First-principles data

## alpha-Sb2Te3
HSE06+D3(BJ) results
theoretical energy band gap: 0.18 eV
measured: band gap 0.2 eV (layered quintuple-layer structure, scanning tunneling spectroscopy)

## GaN (P42/mnm, #136)
PET-OMAD-S (machine-learned potential) results
elastic modulus C44: 81.99 GPa
Hill-averaged Poisson ratio: 0.288
empirically predicted hardness H_V: 12.58 GPa
polycrystalline longitudinal elastic wave velocity v_l: 6.931 km/s
shear sound speed (polycrystalline): 3.779 km/s
elastic Debye temperature θ_D: 549.4 K
measured: GaN (P63mc): Poisson's ratio 0.255 (isotropic average of measured elastic constants), longitudinal speed of sound 7.799 km/s (single crystal, average of measured single-crystal elastic constants), transverse speed of sound 4.444 km/s (single crystal, average of measured single-crystal elastic constants); GaN (wurtzite, P63mc): microindentation hardness 10.2 GPa, Debye temperature 636 K (0 K, from elastic constants, derived from measured elastic constants)

## In3Zn3Co3Zr2Hf (Imm2, #44)
hybrid DFT (HSE06) results
mixing enthalpy with respect to F-43m ZrCoZnIn and F-43m HfCoZnIn: -0.311 meV/atom

## ordered CrSe0.25S1.75 (Cm, #8)
TASK results
electron band mass: 1.33 mₑ

## NiZr2Si (P21/m, #11)
r2SCAN+rVV10 results
near-Fermi-level density of states (DOS, window half-width ≈ 0.2 eV): 0.858 states/eV per atom

## ordered Mg0.5Hg0.5S (P3m1, #156)
MS2 results
electron band mass: 0.14 mₑ

## HfTiO4 (I-4m2)
MS-PBEl results
ΔE_f: -3.27 eV/atom
measured: HfTiO4 (orthorhombic alpha-PbO2 type, disordered, Pbcn): formation enthalpy -2034 kJ/mol (powder, 298 K, oxide-melt solution calorimetry with tabulated oxide enthalpies)

## Rb2P2SO5 (Imm2)
HISS results
theoretical energy band gap: 6.24 eV

## CrTiC (P4/nmm, #129)
DFT (r2SCAN) results
unit-cell edge length a: 3.036 Å
ρ_calc: 5.725 g/cm^3
average nearest-neighbor distance: 1.979 Å
mean nearest-neighbour (NN) distance of carbon for a coordination number of 6: 2.104 Å

## W2GeC (P63/mmc, #194)
HSE03 results
compression modulus: 259 GPa

## CdAs2 (I4122, #98), -2.4% [110] uniaxial strain, lateral dimensions fixed
M06-HF results
theoretical smallest direct gap: 5.388 eV

## TiMo5 (Cmmm), on the lattice of VMo5
r2SCAN+rVV10 results
theoretical energy band gap: 0.00 eV